First-principles data

| formula | symmetry | case | experimental value | functional | result |
|---|---|---|---|---|---|
| Mg3Au2Zn | Cmmm | - | - | PET-OMat-S (machine-learned potential) | enthalpy of formation -0.5 eV per atom |
| O₄TiZr | Pc, monoclinic | lattice fixed to that of HfZrO₄ | unstrained O4TiZr (alloy, Pbcn): band gap = 3.65 eV (diffuse reflectance at room temperature) | HSE06 hybrid DFT | theoretical minimum direct band gap 4.430 eV |
| As₂Au₂CaLa | P3̄m1, trigonal | - | - | DFT (PBEsol) | bulk modulus B 76 GPa |
| Br₂Cs₂HfI₄ | C2/m, monoclinic | - | - | DFT (PBEsol) | mean electronic dielectric constant ε∞ 4.096; mean long-wavelength refractive index 2.024 |